Cd4Te3S (space group Cm) / r2SCAN / theoretical minimum direct band gap 0.819 eV
Hf2Zr2C3N (space group R3m), +1.5% uniaxial strain along [0001] / PBE / unit-cell parameter a 3.284 Å / lattice constant c 32.70 Å / density ρ 9.617 g/cm3 / avg. NN distance rNN 2.303 Å / shortest Zr nearest-neighbour distance 2.290 Å / d_max from Zr to its first coordination shell 2.379 Å
Ba2ZnTeO6 (space group Fm-3m) / PET-OMAD-S (machine-learned potential) / lowest ω_opt(Γ) (< 0 if imaginary) 77.69 1/cm
Ag2Pb (space group Fm-3m) / r2SCAN (remark: without LO-TO splitting) / ω_max(Γ) 119 1/cm
Pt / SCAN / volume per atom 15 Å3/atom; vs experimental value: volume = 15.08 Å³/atom (diffraction)
KYTi₂O₆ (space group Amm2) / r2SCAN / directionally averaged hole effective mass (harmonic mean) 1.314 m_e
SnGeO₂, ultrathin sheet, uniaxial strain εxx = -1.2%, x ∥ shortest lattice vector / PBE / unit-cell parameter a 4.995 Å / cell parameter along the b axis 5.468 Å / avg. NN distance rNN 1.992 Å / separation of the outermost nuclei along the surface normal 2.599 Å / d_max from Ge to its first coordination shell 1.985 Å / transverse in-plane strain ε_trans -0.247 %
NbW₆ (space group Fmmm), uniaxial [001] strain of +1%, laterally clamped / PBE / avg. NN distance rNN 2.766 Å / shortest W nearest-neighbour distance 2.763 Å / d_max from W to its first coordination shell 3.268 Å
Ag2Ni3SbO8 (space group R-3m) / TPSS / theoretical energy gap 0.0 eV
zinc-blende HgO / SevenNet-0+D3(BJ) (machine-learned potential) / ΔHf -0.3 eV atom⁻¹; vs experimental value: HgO (Pnma): formation enthalpy = -21.6 kcal/mol (291 K)
Ag₃CuNi₂Sn₂ (space group Pm) / PBEsol / D(E) averaged from about 0.2 eV below to about 0.2 eV above EF 0.446 states/eV per atom
IrAgCuAl₉ (space group P4mm), (001) biaxial strain, ε = +2.25% / PBE / volume per atom 16 Å3/atom
Sn₃GeSi₂N₈ (space group Pm), (001) biaxial strain, ε = +1% / PBE / E_strained − E_unstrained 1.798 meV/atom / avg. in-plane stress (+ = tension) 2.182 GPa
Ni2Cu (space group I4/mmm) / RPBE (remark: doubtful: it includes the strain energy of another functional's geometry) / ΔHf 0.0 eV atom⁻¹
TaN (space group P-6m2) / r2SCAN / D(E) averaged from about 0.2 eV below to about 0.2 eV above EF 0.028 states/eV per atom / Hill-averaged shear modulus GH 258.2 GPa / modulus of elasticity (Hill average) 625.5 GPa / energy relative to the P6̄2m phase 22.23 meV/atom / ν (Hill average) 0.211 / polycrystalline P-wave velocity 6.849 km/s; vs experimental value: TaN (hexagonal): Young's modulus = 590 GPa
CaCl₂ (space group Fm3̄m), +2.25% shear deformation between [110] and [001] / PBEsol / avg. NN distance rNN 2.845 Å / shortest Cl nearest-neighbour distance 2.845 Å / d_max from Cl to its first coordination shell 2.892 Å
HfZrS₄ (space group P2/m), +6.75% shear deformation between [010] and [100] / PBE+D3(BJ) / avg. NN distance rNN 2.536 Å / shortest S nearest-neighbour distance 2.533 Å / d_max from S to its first coordination shell 2.557 Å
GeGa₂Te₄, ultrathin sheet / PBE (remark: doubtful) / E_vac − EF 4.8 eV
VSnSe₄ (space group P2/m) / HSEsol / net magnetization 0.0 μB/atom
hcp Ir (space group P6₃/mmc), (0001) biaxial strain, ε = +2% / LAK / volume per atom 15 Å3/atom; vs experimental value: unstrained Ir (Fm-3m): volume = 14.15 Å³/atom (diffraction)
ReSeTe, ultrathin sheet / r2SCAN / avg. NN distance rNN 2.579 Å / separation of the outermost nuclei along the surface normal 3.172 Å / unit-cell parameter a 3.572 Å / avg. NN distance at the Re site (6 neighbors) 2.604 Å
Ti₂NbN₃ (space group I4/mmm) / PET-OMAD-S (machine-learned potential) / volume per atom 10 Å3/atom
Ge₃Sn (space group P3̄m1), (0001) biaxial strain, ε = +0.8% / r2SCAN / E_strained − E_unstrained 1.471 meV/atom / avg. in-plane stress (+ = tension) 1.138 GPa
GeSi₂ (space group P3m1) / r2SCAN / volume per atom 21 Å3/atom